According to DFT (PBEsol), SnPd2Lu2Li2Si in R3m, #160 has a Debye temperature from elastic wave velocities of 306.7 K.

In the lab, IrGe (Pnma) shows a Debye temperature of 160 K (polycrystal, calorimetric, T^3 term of normal-state low-temperature heat capacity). According to PET-OMAD-S (machine-learned potential), IrGe in P6_3/mmc, #194 has a Debye temperature from elastic wave velocities of 268.0 K.

According to DFT (PBEsol), Zn2Ba in Imma, #74 has a Debye temperature from elastic wave velocities of 147.2 K.

According to DFT (r2SCAN), enargite-type copper selenophosphate has a Debye temperature from elastic wave velocities of 292.0 K.

At the DFT (r2SCAN) level, Ca2CN2H2 in P-3m1 shows a Debye temperature from elastic wave velocities of 411.2 K.

According to DFT (PBEsol), Al3S4 in Cmmm, #65 has a Debye temperature from elastic wave velocities of 539.4 K.

At the hybrid DFT (HSE06) level, Ga2Al2BaO7 in P6_3/m, #176 (4.5 GPa) shows a Debye temperature from elastic wave velocities of 584.5 K.

According to DFT (PBEsol), SnCdK2Cl6 in R3, #146 has a Debye temperature from elastic wave velocities of 178.5 K.

At the DFT (PBEsol) level, ZnSc2O in R-3m shows a Debye temperature from elastic wave velocities of 485.0 K.

According to hybrid DFT (HSE06), HgPbBaO2Cl2 in Cm, #8 has a Debye temperature from elastic wave velocities of 166.0 K.

According to PET-OMat-S (machine-learned potential), Sn2Si4C5Ge in Pmm2, #25 has a Debye temperature from elastic wave velocities of 558.8 K.

According to DFT (r2SCAN), Zn2Au2LaCd in P-3m1, #164 has a Debye temperature from elastic wave velocities of 192.4 K.

According to PET-MAD-S 1.6 (machine-learned potential), Sn2GeSi5 in Amm2 has a Debye temperature from elastic wave velocities of 365.5 K.

When SnSe2 (P-3m1) is measured, the Debye temperature is 180 K (1T, CdI2-type, powder, calorimetric, low-temperature heat capacity). According to HSE06+D3(BJ), 1T-tin diselenide has a Debye temperature from elastic wave velocities of 225.3 K.

Measurements on KNaNb2O6 (alloy, Amm2) find a Debye temperature of 513.1 K (from elastic constants, ultrasonic interferometry at 2.7-10.8 GPa). At the DFT (PBEsol) level, potassium sodium niobate in Cm, #8 shows a Debye temperature from elastic wave velocities of 520.7 K.

According to DFT (r2SCAN), Hf2C in P-3m1, #164 has a Debye temperature from elastic wave velocities of 297.0 K.

At the DFT (PBEsol) level, MgPb3Sn2Te6 in P3m1 shows a Debye temperature from elastic wave velocities of 198.6 K.

According to DFT (PBEsol), SrMg2Pt in Cmcm has a Debye temperature from elastic wave velocities of 235.6 K.

At the DFT (PBEsol) level, Mo5V2 in C2/m, #12 shows a Debye temperature from elastic wave velocities of 465.9 K.

According to PET-MAD-S 1.6 (machine-learned potential), AlGa3InSb5 in Cm, #8 has a Debye temperature from elastic wave velocities of 234.6 K.

At the DFT (PBEsol) level, Ba2AgLiTe2F2 in P-4m2, #115 shows a Debye temperature from elastic wave velocities of 224.7 K.

According to DFT (PBEsol), Zr2Ag in Cmmm has a Debye temperature from elastic wave velocities of 226.9 K.

According to PET-OMat-S (machine-learned potential), Al4B2N4AsP in Cm, #8 has a Debye temperature from elastic wave velocities of 756.9 K.

At the DFT (PBEsol) level, Ga3AlNP3 in Amm2 shows a Debye temperature from elastic wave velocities of 471.2 K.